Calculated properties

formula	space group	case	method	remark	highest optical phonon frequency at Γ [cm-1]	experimental value
Hg4ZnSe2Te3	R3m	-3% biaxial strain in the (11-20) plane	GAM	without LO-TO splitting	168	-
Al2RuPd	No. 225	same cell size and shape as Hf2RuPd	r²SCAN	without LO-TO splitting	181	-
silicon carbide (SiC)	No. 156	-	GGA-PBEsol	without LO-TO splitting	922	SiC (3C (zinc blende), F-43m): highest zone-centre phonon = 797.5 cm⁻¹ (292 K, FTIR reflectance)
LiCd2GaS4	I-42m	-3% biaxial strain in the (001) plane	PET-OMat-S (machine-learned potential)	without LO-TO splitting	356	-
Ti5Cu3	No. 123	-	MACE-MPA-0 (machine-learned potential)	without LO-TO splitting	278	-
Cs2SrS2O8	R-3m	-	r²SCAN	without LO-TO splitting	1163	-
ZnHg2S3	No. 9	-	PET-OMat-S (machine-learned potential)	without LO-TO splitting	290	-
CuIn2	No. 225	-	r²SCAN	without LO-TO splitting	154	-
LaAgTe	P4/nmm	-1.5% uniaxial strain along [100]	GGA-PBEsol	without LO-TO splitting	150	-
NaLaVO4	P4/nmm	-1.5% uniaxial strain along [001]	SevenNet-0 (machine-learned potential)	not the ground state; without LO-TO splitting	881	-
AgIn2AsSe2	No. 119	-	GGA-PBEsol	without LO-TO splitting	216	-
Hg3BiClI2	Pm	-	GGA-PBEsol	without LO-TO splitting	199	-
Hf4SnPN2	No. 187	-	MACE-MPA-0 (machine-learned potential)	without LO-TO splitting	319	-
TiTaMo2	No. 216	-	EAM (force field)	without LO-TO splitting	264	-
Y2CuSn	No. 123	same cell size and shape as Y2AgSn	GGA-PBEsol	without LO-TO splitting	186	-
Hf4WCr	No. 123	-	HSE06	without LO-TO splitting	180	-
Sn3Si6C	No. 44	at a pressure of 4 GPa	GGA-PBEsol	without LO-TO splitting	517	-
CdBiSbTe	No. 160	-	GGA-PBEsol	without LO-TO splitting	164	-
H6O2ICl	No. 160	(0001)-plane biaxial strain: -1%	rVV10	without LO-TO splitting	2902	-
Ga2SeTe2	No. 44	(001)-plane biaxial strain: +1%	r²SCAN	without LO-TO splitting	262	-
MgMo2O4	No. 227	-	HSE06	without LO-TO splitting	765	-
ThSi2-type yttrium disilicide	-	-	r²SCAN	without LO-TO splitting	428	-
chalcopyrite copper gallium telluride	-	+1.5% uniaxial strain parallel to [110]	GGA-PBEsol	without LO-TO splitting	204	-
W2CoIr3	R-3m	-	r²SCAN	not the ground state; doubtful; without LO-TO splitting	385	-